First-principles data

Crystal; Symmetry; System; Method; Remark; Result; experiment
SrPt2Al; R-3m; -; DFT (PBEsol); -; intrinsic resistivity at 300 K 12.2 uOhm cm; -
hexagonal antiperovskite Ba3NSb; No. 194; -; HSE06 hybrid DFT; -; computed band gap 1.50 eV; -
RbBa2TlI6 (rubidium barium thallium iodide); No. 146; -; DFT (PBEsol); without LO-TO splitting; highest phonon wavenumber at q = 0 (without LO–TO splitting) 102 1/cm; -
HfNbTa2Ge2 (hafnium niobium tantalum germanide); No. 63; at 2.5 GPa; DFT (PBEsol); -; density of states N(E) averaged over approximately E_F ± 0.4 eV 0.467 states/eV per atom; -
Y2IrSi2; P4/mbm; -; HSE06 hybrid DFT; -; density of states N(E) averaged over approximately E_F ± 0.2 eV 0.397 states/eV per atom; -
Cd-Y compound Cd2Y; No. 227; -; DFT-LDA; -; density of states N(E) averaged over approximately E_F ± 0.2 eV 1.023 states/eV per atom; -
ErHBr2; No. 194; -; DFT-LDA; -; magnetization M 0.73 μB per atom; -
ordered ZnS0.6Te0.4; No. 44; -; PET-OMat-S (machine-learned potential); without LO-TO splitting; highest phonon wavenumber at q = 0 (without LO–TO splitting) 313 1/cm; -
ordered GaP0.8Sb0.2; No. 8; -; GFN1-xTB (tight binding); -; "isotropic shear modulus μ (Hill approximation) 35.03 GPa; Young's modulus E in the Hill approximation 89.34 GPa; highest zone-center phonon frequency of the computed cell 334.5 1/cm; VRH Poisson's ratio 0.275; calculated Vickers hardness (empirical relation) 5.289 GPa; polycrystalline P-wave velocity 5.196 km/s"; -
CaIr2Ge2 (calcium iridium germanide); No. 139; -; DFT (PBEsol); -; formation energy per atom -0.67 eV/atom; -
Sb2Se3; P-1; -; rVV10; -; mean atomic volume 31.6 Å^3/atom; Sb2Se3 (Pnma): volume = 27.09 Å³/atom (diffraction)
Cu5NiSn2; I4/mmm; -; HSE06 hybrid DFT; -; "density of states N(E) averaged over approximately E_F ± 0.4 eV 0.265 states/eV per atom; highest zone-center phonon frequency of the computed cell 221.6 1/cm"; -
MgPbSn4Se6 (magnesium lead tin selenide); No. 10; -; SCAN; -; computed band gap 0.00 eV; -
Zr-Co-Al-In compound Zr3Co6Al2In; No. 71; -; r2SCAN meta-GGA; -; mean atomic volume 14.3 Å^3/atom; -
NiSbTe; No. 156; -; RPA@r2SCAN; doubtful: it includes the strain energy of another functional's geometry; formation energy per atom -0.17 eV/atom; -
AgCuIn2S2Te2; C2; -; r2SCAN meta-GGA; -; formation energy per atom -0.46 eV/atom; -